Computed values

We ran MACE-MPA-0 (machine-learned potential) on rhombohedral lutetium aluminum oxide (LuAl<sub>3</sub>O<sub>6</sub>) (R3) (remark: without LO-TO splitting) and found that its highest zone-center phonon is 713 cm-1.
As measured, unstrained CuBr (F-43m) has a highest zone-centre phonon of 135 cm⁻¹ (77 K, inelastic neutron scattering). When hexagonal copper bromide (CuBr) (P6<sub>3</sub>mc) (in the unit cell of CuCl) is calculated with PET-OMAD-S (machine-learned potential) (remark: without LO-TO splitting), the highest zone-center phonon is 261 cm-1.
We ran PET-OMat-S (machine-learned potential) on wurtzite InP and found that its lowest optical phonon at the zone centre (negative if imaginary) is 52.35 cm⁻¹.
When W2MoCrN4 (P3m1) (+2% biaxial strain in the (10-10) plane) is calculated with SevenNet-0 (machine-learned potential), the energy relative to the unstrained cell is 12.51 meV/atom and the mean in-plane stress, positive in tension is 10.39 GPa.
We ran LDA on CoNi3Si8 (Imma) and found that its energy relative to the P4/mmm order is -2.523 meV/atom.
When tetragonal yttrium zinc thallium carbide (YZnTlC<sub>2</sub>) (P-4m2) (in the unit cell of ScZnTlC<sub>2</sub>) is calculated with GGA-PBE, the mean distance to the nearest neighbour is 2.344 Å and the mean distance from the Y site to its 4 nearest neighbours is 2.301 Å.
When cubic Nb<sub>4</sub>C<sub>3</sub>N (Pm-3m) (in the unit cell of Zr<sub>4</sub>C<sub>3</sub>N) is calculated with GGA-PBEsol, the mean distance to the nearest neighbour is 2.322 Å and the mean distance from the Nb site to its 6 nearest neighbours is 2.322 Å.
We ran MACE-MPA-0 (machine-learned potential) on rhombohedral BiAlO<sub>3</sub> ((0001) in-plane biaxial strain of -2%) and found that its volume is 11.2 Å³/atom.
We ran PET-OMAD-S (machine-learned potential) on tetragonal copper indium selenide (CuIn<sub>5</sub>Se<sub>8</sub>) (P-42m) ((001) in-plane biaxial strain of -1%) and found that its volume is 26.9 Å³/atom.
When rhombohedral iron zirconium oxide (FeZrO<sub>3</sub>) (R-3) is calculated with PBE+U, the largest spin moment on one atom is 3.750 μB.
In the lab, InRh (Pm-3m) shows a volume of 16.32 Å³/atom (diffraction). When B2 InRh is calculated with SCAN, the volume is 16.4 Å³/atom.
Experiment gives GeO2 (P42/mnm) a formation enthalpy of -580.1 kJ/mol (298.15 K). When rutile GeO<sub>2</sub> (P4<sub>2</sub>/mnm) (starting from orthorhombic Pnnm) is calculated with GGA-PBEsol, the formation energy is -1.64 eV/atom.